Computed values

PET-OMAD-S (machine-learned potential) gives Ti3Zn (space group Pm-3n) a K0 of 114 GPa.
HSE06 hybrid DFT predicts that ZnAlSiN3 (space group P2_1) has a min. optical phonon freq. at Γ (imag. as negative) of 157.6 cm-1.
GGA-PBEsol predicts that TaRhPdAg (space group Pmmm) has a formation energy of -0.14 eV atom⁻¹.
r²SCAN+D3(BJ)-ATM gives YPt3B (space group P4mm) an electronic density of states near the Fermi level (within about 0.2 eV) of 0.166 states/eV per atom.
PET-OMat-S+D3(BJ) (machine-learned potential) gives GeH3Cl (space group Cmc21) a min. optical phonon freq. at Γ (imag. as negative) of 48.98 cm-1.
WC predicts that ZrAl (space group Cmcm) (on the lattice of ZrSi) (remark: doubtful) has an average Fermi velocity of 3.692 10⁵ m/s.
HSE06+BSE gives HfO2 (space group Pmn2_1) an electron–hole binding energy of the lowest direct excitonic state of 0.771 eV, an energy of the lowest optically active exciton of 5.208 eV and a n at 589 nm including e–h interaction of 2.175. In experiments on HfO2 (phase not stated), the refractive index is 2.08 (at 480 nm).
r2SCAN meta-GGA predicts that BiAlF6 (space group R-3) (at 12 GPa) has a min. optical phonon freq. at Γ (imag. as negative) of 87.86 cm-1.
DFT-LDA gives Sc2Ga3AlN6 (space group Cmmm) a CBM effective mass of 0.26 m₀.
r²SCAN+SOC predicts that Ti2GeC (space group R3m) has an electronic density of states near the Fermi level (within about 0.2 eV) of 0.437 states/eV per atom and an average Fermi velocity of 4.652 10⁵ m/s.
r2SCAN meta-GGA gives MgCu2PbTe4 (space group I-42m) a min. optical phonon freq. at Γ (imag. as negative) of 43.82 cm-1.
r2SCAN meta-GGA predicts that Ba2Zn4Bi3P (space group C222) (+3% biaxial strain in the (001) plane) (remark: doubtful) has an electronic density of states near the Fermi level (within about 0.2 eV) of 0.234 states/eV per atom and an energy difference ΔE with respect to the unstrained lattice of 12.72 meV per atom.
PET-OMat-S (machine-learned potential) predicts that Ru10SiGe (space group C2/m) has a formation energy of 0.04 eV atom⁻¹.
GGA-PBEsol gives V2SiGe (space group P21) a formation energy of -0.42 eV atom⁻¹.
GFN1-xTB (tight binding) predicts that SnSi5C6 (space group P3m1) has a hole effective mass mh* harmonically averaged over directions of 1.193 m₀.
r2SCAN meta-GGA predicts that Al4SnSiS2 (space group I-4) (remark: without LO-TO splitting) has a highest optical phonon frequency at Γ of 432 cm-1.
WC gives RbCaH2F (space group P4/mmm) a formation energy of -1.58 eV atom⁻¹.
MACE-MPA-0 (machine-learned potential) predicts that CdZn4O5 (space group I4/mmm) has a modulus of rigidity (Hill average) of 53.93 GPa, an E_VRH of 145.1 GPa, an elastic tensor component C11 of 227.4 GPa, an elastic tensor component C12 of 99.61 GPa, an elastic tensor component C13 of 131.8 GPa and an elastic tensor component C33 of 229.6 GPa.
BLYP gives Mg2CdZn3Te6 (space group P3m1) a calculated minimum direct energy gap of 0.880 eV.
SCAN gives LaCd (space group R-3m) an electronic density of states near the Fermi level (within about 0.4 eV) of 1.037 states/eV per atom.
Stillinger-Weber (force field) gives ZnSe (space group P3m1) (+2% biaxial strain in the (0001) plane) an energy difference ΔE with respect to the unstrained lattice of 6.654 meV per atom and an avg. in-plane stress (+ = tension) of 2.394 GPa.
N12 predicts that MgTa2O6 (space group C2/m) (remark: doubtful: the cells may differ in a second way, such as a distortion that only some of them made, so their differences needn't come from the stated change) has a mean high-frequency relative permittivity of 3.990.
MACE-MPA-0 (machine-learned potential) gives YAu2AgGa2 (space group P-3m1) an elastic tensor component C44 of 20.83 GPa, a polycrystalline Poisson's ratio ν (Hill average) of 0.358, a polycrystalline longitudinal sound velocity of 3.393 km/s, a transverse wave speed cT in a polycrystalline solid of 1.594 km/s and a Debye temperature (elastic) of 198.8 K.
SCAN+rVV10 gives TiIrRhIn (space group I-4m2) (-1% biaxial strain in the (001) plane) an electronic density of states near the Fermi level (within about 0.2 eV) of 0.274 states/eV per atom, an average Fermi velocity of 7.073 10⁵ m/s, an energy difference ΔE with respect to the unstrained lattice of 3.373 meV per atom and an avg. in-plane stress (+ = tension) of -3.032 GPa.
r²SCAN+D3(BJ) predicts that SO2 (space group P1) has a calculated energy band gap of 2.96 eV.
PET-OMat-S (machine-learned potential) gives TiIr2Ga (space group Fm-3m) a formation energy of -0.67 eV atom⁻¹.
GGA-PBEsol gives C11b MoGe2 (-3.6% uniaxial strain along [100]) (remark: without LO-TO splitting) a highest optical phonon frequency at Γ of 264 cm-1.
DFT-LDA gives Bi2Te3 (space group I4_1md) a volume per atom of 35.1 Å^3/atom. As measured, Bi2Te3 (R-3m) has a volume of 33.87 Å³/atom (diffraction).
DFT-LDA gives RbInO2 (space group R-3m) a calculated minimum direct energy gap of 2.185 eV.
GGA-PBEsol predicts that zinc-blende MgSe (space group F-43m) (-1.5% biaxial strain in the (001) plane) has a min. optical phonon freq. at Γ (imag. as negative) of 270.9 cm-1, a mean high-frequency relative permittivity of 4.767, a n_avg (long-wavelength limit, mean over directions) of 2.183 and an extraordinary minus ordinary refractive index of 0.005. As measured, unstrained MgSe (rock salt, Fm-3m) has a refractive index of 2.44 (at 589 nm). As measured, unstrained MgSe (rock-salt, Fm-3m) has an electronic permittivity of 5.95.
r2SCAN meta-GGA gives InBi (space group P4_2/mnm) a volume per atom of 40.8 Å^3/atom. Experiment gives InBi (P4/nmm) a volume of 29.88 Å³/atom (diffraction).
SG4 predicts that AuGaS2 (space group R-3m) has a volume per atom of 19.6 Å^3/atom.